When a neutral tungsten vacancy defect (VW) (next to 4 Ga and 6 Si) in W2GaSi3 in P4mm, no. 99 (24-atom cell, from the pure elements) is calculated with DFT (LDA) (remark: doubtful: it includes the strain energy of another functional's geometry), the defect formation energy is 3.1 eV. When the (11-20) facet of Au3ZnSn3 in R-3, no. 148 (7.9 Å film) is calculated with OFR2 (remark: doubtful: it includes the strain energy of another functional's geometry), the surface energy is 0.6 J/m². We ran HSE03 on a (110)-oriented film of Sc4Ru3Si (about 9 Å thick (on the ordered crystal's own axes), with Ni for the outermost Ru) and found that its E_vac − E_F is 3.9 eV. We ran rev-vdW-DF2 on the (11-20) facet of HfZr2TiN4 in P3m1, no. 156 (4.6 Å film) and found that its E_vac − E_F is 3.7 eV. When the (001) facet of YbPtGe in Pnma, no. 62 (3.7 Å film) is calculated with hybrid DFT (HSE06), the theoretical VBM–CBM gap is 0.0 eV. Measurements on bulk YbPtGe (Pnma) find a band gap of 0 eV (a metal, no gap). When germanium-site silicon (SiGe) in BaNiGe in Pnma, no. 62 (1 in 8) is calculated with DFT (PBEsol), the energy of substitution is 0.0 eV. We ran DFT (r2SCAN) on a neutral K vacancy in K2NaTiOF5 in I4mm (30-atom cell, from the pure elements) and found that its defect formation energy is 5.8 eV. When the (110) surface of Hf2Nb2CN3 in P2/m (5.3 Å film) is calculated with HISS, the DOS within ~0.2 eV of E_F is 0.178 states/eV per atom. When the (110) surface of SbPS4 in C2221 (10.9 Å film) is calculated with HISS+SOC (remark: doubtful: the cells may differ in a second way, such as a distortion that only some of them made, so their differences needn't come from the stated change), the theoretical minimum vertical band gap is 3.256 eV. When the (010) facet of MgPd6Zn5 in Cmmm, no. 65 (18.4 Å film) is calculated with DFT (r2SCAN), the surface energy is 1.5 J/m². When BaRuPtO6 in P312, no. 149 is calculated with DFT (PBEsol), the isotropic aggregate V_S is 2.232 km/s and the Debye characteristic temperature from elastic data is 303.9 K. When CuInSnTe4 in I-4, no. 82 is calculated with hybrid DFT (HSE06), the theoretical VBM–CBM gap is 1.2 eV. We ran HSEsol on SrBaCdPbTe4 in P-1 and found that its theoretical VBM–CBM gap is 0.8 eV. We ran DFT (r2SCAN) on a neutral gallium vacancy defect (VGa) (site 2 of 7) in Ga7P4As2Sb in Cm, no. 8 (42-atom cell, from the pure elements) and found that its defect formation energy is 4.0 eV. We ran rev-vdW-DF2 on the (100) facet of Ca4Pd2N in I4/mmm, no. 139 (9.3 Å film) (remark: doubtful: the k-mesh, or the interpolation on it, may be too coarse) and found that its DOS within ~0.2 eV of E_F is 0.364 states/eV per atom. We ran HSE06+D3(BJ) on SnS2 in P4_2/nmc, no. 137 and found that its atomic volume is 25 Å^3/atom. When a (0001)-oriented film of Fe2Co3 (about 8 Å thick ({111} on the underlying cubic axes), with Mn for the outermost Co) is calculated with optB88-vdW, the E_vac − E_F is 3.3 eV. We ran r2SCAN+D4 on a 2D slab of In3GaSe3S in Pm, no. 6 (2 layers) and found that its effective mass of electrons is 0.18 mₑ. When Hf5ZrZn2P2 in Cm, no. 8 is calculated with PET-OMAD-S (machine-learned potential), the enthalpy of formation is -0.6 eV atom⁻¹. When the (110) facet of HfTa3Si2 in Fmm2, no. 42 (6.6 Å film) is calculated with hybrid DFT (HSE06), the DOS within ~0.2 eV of E_F is 0.641 states/eV per atom. When the (010) surface of Sr2PtZn in Amm2 (4.4 Å film) is calculated with r2SCAN-L, the E_vac − E_F is 2.5 eV. We ran HSE06+D3 on TiCl2 in C2/m, no. 12 and found that its a-axis lattice constant is 13.04 Å, its b-axis length is 3.197 Å, its unit cell dimension c is 5.837 Å, its ρ is 3.307 g/cc, its average nearest-neighbour interatomic distance is 2.429 Å and its lattice angle β of the conventional cell is 101.2 degrees. Measurements on TiCl2 (P-3m1) find a density of 3.13 g/cm³ (298 K, printed as relative density). When neutral interstitial lithium (Li_{i}) in HfNbPtS6 in P3m1, no. 156 (36-atom cell) is calculated with r2SCAN+D3(BJ), the maximum atomic displacement in the host lattice is 0.169 Å. When Ga substituting for Mg in MgZnSn2As4 in I-4 (1 in 5) is calculated with DFT (r2SCAN), the a-axis lattice constant is 5.957 Å, the unit cell dimension c is 11.93 Å, the average distance from the impurity site to the 4 nearest atoms is 2.498 Å and the change in average atomic volume is -0.015 %.